Calculated properties

In the lab, unstrained ZnTe (F-43m) shows a volume of 28.22 Å³/atom (diffraction). According to rMS-RPBEl, cubic zinc telluride (+1.5% uniaxial strain along [111]) has a volume of 29.4 Å³ per atom. According to r2SCAN meta-GGA, tetragonal ZnPd₂Ta (P4/mmm, tetragonal) has a volume of 15.0 Å³ per atom.